Simulation summary

crystal, space group, case, method, remark, result, observed
MnFeCo3Ni3, P-4m2, -, SCAN, -, DOS within ~0.2 eV of EF 0.682 states/eV per atom; spin polarization near the Fermi level -56.62 %; largest on-site spin moment 3.435 Bohr magnetons, -
Co4HfZrSi4, Cmmm, +6.75% shear strain between [001] and [100], GGA-PBE, -, DOS within ~0.2 eV of EF 0.539 states/eV per atom, -
TaS2, -, 2D sheet, GGA-PBEsol, -, DOS within ~0.2 eV of EF 0.731 states/eV per atom; mean 2D Young's modulus 107.8 N/m, -
Mn3Fe3Ni4, P4/mmm, "+3.6% uniaxial deformation along [110], cell otherwise fixed", GGA-PBEsol, doubtful, "DOS within ~0.2 eV of EF 1.193 states/eV per atom; spin polarization near the Fermi level 30.82 %; largest on-site spin moment 2.552 Bohr magnetons; elastic strain energy 12.41 meV atom⁻¹; uniaxial stress (+ tensile, − compressive) 9.806 GPa", -
AgNiAsCl, R3m, -, GGA-PBEsol, -, DOS within ~0.2 eV of EF 0.660 states/eV per atom; ⟨vF⟩ 2.812 10⁵ m/s, -
PbGe2ZrTe5, P3m1, -, MS2, -, DOS within ~0.2 eV of EF 0.213 states/eV per atom, -
Cr3Si, Fm-3m, +3% isotropic strain within the (110) plane, GGA-PBEsol, doubtful, DOS within ~0.2 eV of EF 0.839 states/eV per atom; ⟨vF⟩ 2.504 10⁵ m/s; spin polarization near the Fermi level -13.04 %; largest on-site spin moment 0.992 Bohr magnetons; elastic strain energy 21.63 meV atom⁻¹; direction-averaged in-plane stress σip (positive for tension) 9.954 GPa, -
HfCrN2, P-6m2, on the lattice of HfWN2, GGA-PBE, doubtful, DOS within ~0.2 eV of EF 0.415 states/eV per atom; ⟨vF⟩ 1.496 10⁵ m/s, -
PbSiAs2, R3m, -, PBE+D3(BJ), -, DOS within ~0.2 eV of EF 0.182 states/eV per atom; ⟨vF⟩ 4.078 10⁵ m/s, -
SrIr2, Fd-3m, -, r²SCAN, -, DOS within ~0.2 eV of EF 0.959 states/eV per atom, -
NiSi, P63/mmc, -, GGA-PBEsol, -, DOS within ~0.2 eV of EF 0.443 states/eV per atom; ⟨vF⟩ 7.182 10⁵ m/s, -
AgAuPb4, I422, -, SCAN, -, DOS within ~0.2 eV of EF 0.378 states/eV per atom, -
TiHfCN, R3m, -, MS2, -, DOS within ~0.2 eV of EF 0.274 states/eV per atom; ⟨vF⟩ 7.109 10⁵ m/s, -
cubic LaTiO3, Pm-3m, -1.2% biaxial strain in the (001) plane, optB88-vdW, -, DOS within ~0.2 eV of EF 0.421 states/eV per atom; elastic strain energy 3.798 meV atom⁻¹; direction-averaged in-plane stress σip (positive for tension) -4.313 GPa, -
Nd2CuO4, I4/mmm, +4.5% [100] uniaxial strain, r²SCAN, "doubtful: the cells may be in different spin or electronic states, so their differences needn't come from the stated change", DOS within ~0.2 eV of EF 0.335 states/eV per atom; spin polarization near the Fermi level 74.28 %; largest on-site spin moment 2.615 Bohr magnetons, "Nd2CuO4 (I4/mmm): ordered moment 1.3 μB (for Nd, roughly, at 0.4 K, by neutron scattering, on a single crystal)"
CoNi2Si6, P-3m1, -1.5% isotropic strain within the (0001) plane, LDA, -, DOS within ~0.2 eV of EF 0.191 states/eV per atom, -